GGA-PBEsol gives wurtzite magnesium selenide a Hill-averaged shear modulus GH of 14.51 GPa, an E_Hill of 39.54 GPa, a C11 of 69.22 GPa, a C12 of 41.25 GPa and a C13 of 35.74 GPa. In experiments on unstrained AuAl2 (face-centred cubic, Fm-3m), the resistivity is 7.9 μΩ cm. GGA-PBEsol gives purple plague (AuAl2) [Fm-3m] (+2% biaxial strain in the (001) plane) a resistivity ρ at 300 K of 6 micro-ohm cm. PBEsol+SOC gives Mo2AsP [P-6m2] a calculated E_gap of 0.0 eV. LDA predicts that In2AlN3 [I-4m2] (uniaxial strain ∥ [001]: +3.6%, transverse dimensions constant) has a calculated E_gap of 0.3 eV. GGA-PBEsol gives GaBPSb [P3m1] (-4.5% axial strain in the [0001] direction) a C33 of 283.9 GPa, a C44 of 45.01 GPa, a strain-induced change in total energy of 30.80 meV atom⁻¹, a Poisson's ratio (Voigt–Reuss–Hill average) of 0.248, a polycrystalline P-wave velocity of 6.042 km s⁻¹ and a polycrystalline shear wave velocity of 3.495 km s⁻¹. GGA-PBEsol gives CaAlSiH [P3m1] (biaxial ε∥ = -1%, (0001) plane) a bulk modulus of 60 GPa. GGA-PBEsol predicts that KTlO2 [R-3m] has a C33 of 127.0 GPa, a C44 of 32.14 GPa, a Poisson's ratio (Voigt–Reuss–Hill average) of 0.321, a polycrystalline P-wave velocity of 4.164 km s⁻¹, a polycrystalline shear wave velocity of 2.139 km s⁻¹ and a θD from the mean sound velocity of 285.9 K. rSCAN gives CdGeN2 [R3m] a D(E) averaged from about 0.2 eV below to about 0.2 eV above EF of 0.121 states/eV per atom. GGA-PBEsol predicts that Ga2AlNAs2 [I-4m2] (remark: without LO-TO splitting) has a maximum zone-center phonon frequency (no LO-TO splitting) of 456 cm^-1. PBEsol+D3(BJ) predicts that KO3Br [R3m] has a hole effective mass mh* harmonically averaged over directions of 1.057 m₀. LDA gives CdZnSe2 [P3m1] a ΔEf of -0.6 eV per atom. As measured, unstrained Al (Fm-3m) has a band gap of 0 eV (a metal, no gap). GGA-PBEsol predicts that aluminium [Fm-3m] (biaxial ε∥ = -1.5%, (001) plane) has a calculated E_gap of 0.0 eV. Experimentally, LaPb3 (Pm-3m) has a formation enthalpy of -229.3 kJ/mol (300 K, direct isoperibol calorimetry). GGA-PBEsol predicts that LaPb3 [Pm-3m] has a ΔEf of -0.5 eV per atom. Measurements on BN (cubic, F-43m) find a shear modulus of 409 GPa. Measurements on BN (hexagonal, P63/mmc) find a Young's modulus of 84 GPa (ceramic, hot-pressed, parallel direction). GGA-PBEsol predicts that wurtzite boron nitride has a hole effective mass mh* harmonically averaged over directions of 0.692 m₀, a Hill-averaged shear modulus GH of 389.4 GPa, an E_Hill of 875.0 GPa, a C11 of 952.6 GPa, a C12 of 140.8 GPa and a C13 of 62.35 GPa. GGA-PBEsol predicts that rhombohedral elemental antimony (P = 0.5 GPa) has a ħω_p,ab of 2.833 eV and a free-carrier plasma energy in the c direction of 1.911 eV. HSE06@PBE predicts that beta-sodium azide (+1.6% biaxial strain in (0001), no Poisson relaxation) has a calculated E_gap of 5.3 eV. GGA-PBEsol gives TaSiC2 [P3m1] a volumetric mass density of 7.935 g/cm3, a mean distance to the closest neighbouring atom of 1.955 Å, an a of 3.196 Å, a lattice constant c of 5.515 Å and an average Ta-site bond length (4 nearest neighbors) of 2.075 Å. Experiment gives KI (Fm-3m) a band gap of 6.0 eV (rocksalt). PBE0@PBE gives potassium iodide [Fm-3m] a calculated E_gap of 5.7 eV. r²SCAN gives ZrTaGe2 [P4/mmm] a resistivity ρ at 300 K of 50 micro-ohm cm. In the lab, unstrained BP (cubic, F-43m) shows a density of 2.97 g/cm³ (theoretical density). In the lab, unstrained BP (zinc blende, F-43m) shows a = 4.55 Å. GGA-PBEsol predicts that c-boron monophosphide (-0.75% axial strain in the [111] direction) has an a of 4.509 Å, a volumetric mass density of 3.028 g/cm3, a mean distance to the closest neighbouring atom of 1.946 Å, a minimum first-shell distance around P of 1.946 Å, a first-shell P bond distance (max.) of 1.955 Å and an average strain perpendicular to the loading direction of 0.072 %. When RbCl (Fm-3m) at ambient pressure is measured, the band gap is 8.3 eV. GW (G₀W₀@LDA) predicts that rock-salt rubidium chloride (P = 2 GPa) has a calculated minimum direct band gap of 8.098 eV. GGA-PBEsol predicts that rhombohedral lanthanum aluminium oxide (biaxial ε∥ = -0.5%, (0001) plane) has a strain-induced change in total energy of 0.768 meV atom⁻¹ and a mean in-plane stress σ∥ (positive = tensile) of -2.200 GPa. mBJ gives half-Heusler LuNiSb a calculated E_gap of 0.2 eV. LDA gives hexagonal lanthanum sesquioxide (-3.6% axial strain in the [0001] direction) a hole effective mass mh* harmonically averaged over directions of 1.653 m₀.